Calculated properties

Compound	Space group	System	experiment	Method	Remark	Calculated energy gap [eV]
W₃NbSe₂Te₆	Pm, No. 6	-	-	optB88-vdW	-	0.0
ilmenite-type manganese metagermanate	-	under 20 GPa pressure	-	hybrid DFT (HSE06)	-	3.9
Pb2SSe	-	sheet, +0.75% biaxial strain in its plane	-	DFT-PBEsol	-	1.3
Sc3AlGaN5	Imm2	+2.25% biaxial strain in the (010) plane	-	DFT (r2SCAN)	-	1.2
BiInS₂Te	Imm2, No. 44	-	-	DFT-PBE	-	1.2
ordered InSe₀.₂₅S₀.₇₅	P-6m2, No. 187	-	-	HSE06@PBE	-	1.4
GeSc2Te4	-	sheet	-	DFT-PBEsol	-	0.7
Cu2CdSnO4	C2/m	-	-	PBE+D3+U	-	0.5
PtPdNi2	I4/mmm	on the lattice of CoPdNi2	-	SCAN	-	0.0
ScVNi₂	P4/mmm, No. 123	-	-	DFT-PBE	-	0.0
ordered Hf₀.₅Zr₀.₂₅Ti₀.₂₅O₂	P-42m, No. 111	-	-	DFT-PBEsol	-	3.3
ordered Hg₀.₅Zn₀.₅S	P3m1, No. 156	(11-20) biaxial strain, ε = +1%	-	DFT (LDA)	-	0.0
rock salt lead(II) telluride	-	(001) biaxial strain, ε = -1%	unstrained PbTe (rock salt, Fm-3m): band gap = 0.19 eV (4 K, earlier experiment)	DFT (LDA)	-	0.5
MnCo₄Ni₃	P-4m2, No. 115	-	-	DFT-PBEsol	-	0.0
ordered In₀.₅Ga₀.₅AlO₃	R3, No. 146	uniaxial strain ∥ [0001]: +1.6%	-	HSE06@PBE	-	4.5
IGZO (InGaZnO₄)	R3m, No. 160	(0001) biaxial strain, ε = +1.2%	unstrained InGaZnO4 (R-3m): band gap = 3.27 eV (powder, optical gap)	DFT-PBEsol	-	1.1
LiCr3O8	Pnnm	-1% uniaxial strain along [001]	-	r²SCAN0	not the ground state	4.0
YAlN₂	P4/mmm, No. 123	-	-	GW (G₀W₀@LDA)	-	0.7
Ta₂NbSbO₁₀	Pmm2, No. 25	-	-	DFT-PBE	-	0.8
MoSSe	P6₃mc, No. 186	-	MoSSe (Janus 1H monolayer, P3m1): optical gap = 1.75 eV (monolayer, 77 K, photoluminescence)	DFT (LDA)	-	0.6
ordered Sn₀.₂₅Si₀.₇₅O₂	R3m, No. 160	-	-	DFT (r2SCAN)	-	3.9
SbBP₂	P3m1, No. 156	lattice parameters set to AlBP₂ values	-	hybrid DFT (HSE06)	-	0.0
Hg₆S₂Se₃Te	P3m1, No. 156	(0001) biaxial strain, ε = +1%	-	hybrid DFT (HSE06)	-	0.0
ordered Si₀.₅Sn₀.₅	Cm, No. 8	-	-	rSCAN	doubtful: so small a gap may close between the k-points	0.0
zinc blende gallium(III) nitride	F-43m, No. 216	-	band gap = 3.3 eV (zincblende, 0 K, direct)	DFT (r2SCAN)	-	2.0
PtMo₃Te₈	Pmm2, No. 25	(010) biaxial strain, ε = +0.75%	-	rVV10	-	0.0
ordered GaTe₀.₅Se₀.₅	-	freestanding sheet, uniaxially strained by +2% along a shortest lattice vector, transverse dimensions unchanged	-	HSE06@PBE	-	1.8
ordered Ga₀.₂₅Al₀.₇₅N	P-43m, No. 215	(001) biaxial strain, ε = +2%	Ga0.25Al0.75N (alloy, P63mc): band gap = 5.2 eV (film, doped, 295 K, photoluminescence)	HSE06@PBE	-	4.4
ScAlBi₂	R3m, No. 160	lattice parameters set to ScAlSb₂ values	-	rSCAN	-	0.9
PbHgSSe	R3m, No. 160	-	-	DFT-PBE	-	0.6
TiTaRuCu	F-43m, No. 216	(001) biaxial strain, ε = -2.4%	-	optB88-vdW	-	0.0
Zr₂TiSiO₈	I-4m2, No. 119	(001) biaxial strain, ε = -2%	-	DFT-PBEsol	-	3.5